{"compound": "Au2Ir3Te9", "space_group": "Cmcm", "system": "(001) surface", "method": "RPBE", "ΔE_CO* (RPBE) [eV]": -0.01}
{"compound": "CrZn2O4", "space_group": "P4122", "method": "r²SCAN", "bulk modulus [GPa]": 185}
{"compound": "GeSi5C6", "space_group": "P31m", "method": "HSE", "calculated energy gap [eV]": 3.2}
{"compound": "AlCuS2", "space_group": "P3m1", "method": "r²SCAN+rVV10", "cell volume per atom [Å³ per atom]": 16, "experiment": "AlCuS2 (I-42d): volume = 18.57 Å³/atom (diffraction)"}
{"compound": "Ba2CaCu2Si2", "space_group": "Immm", "method": "r²SCAN+rVV10", "cell volume per atom [Å³ per atom]": 27}
{"compound": "Ti3CuBiCa3O12", "space_group": "P1", "method": "r²SCAN", "ρ [g/cm³]": 5.36, "energy relative to competing phases [meV per atom]": 46, "atomisation energy per atom [eV/atom]": 5.82}
{"compound": "TiHf2Sr8Ge5O24", "space_group": "I41/amd", "method": "HSE", "calculated energy gap [eV]": 4.7}
{"compound": "BaSr4Zn2TiN6", "space_group": "P4/nmm", "method": "HSE", "calculated energy gap [eV]": 1.6}
{"compound": "WBa2O3F4", "space_group": "Cc", "system": "(001) surface plane", "method": "r²SCAN+rVV10", "surface energy σ [J/m2]": 0.6}
{"compound": "RuMn4SiB2", "space_group": "I4/mcm", "system": "elements: metals", "method": "r²SCAN", "minimum anti-site pair energy [eV]": -0.01}
{"compound": "Sr9Sb2Te6", "space_group": "P-4m2", "method": "HSE", "calculated E_g^dir [eV]": 1.02}
{"compound": "InLi2BS4", "space_group": "Pc", "method": "HSE", "total magnetic moment per atom [Bohr magnetons per atom]": 0.0}
{"compound": "AgTa4", "space_group": "C2/m", "system": "(001) surface plane", "method": "r²SCAN", "work function [eV]": 4.0}
{"compound": "Hf2Y", "space_group": "P6/mmm", "method": "r²SCAN", "cell volume per atom [Å³ per atom]": 25}
{"compound": "Fe4MnAs4", "space_group": "I4/m", "method": "r²SCAN", "cell volume per atom [Å³ per atom]": 15}
{"compound": "Cu2ZnAl3PS5", "space_group": "P-4", "method": "r²SCAN", "ρ [g/cm³]": 3.40, "energy relative to competing phases [meV per atom]": 8, "atomisation energy per atom [eV/atom]": 4.11}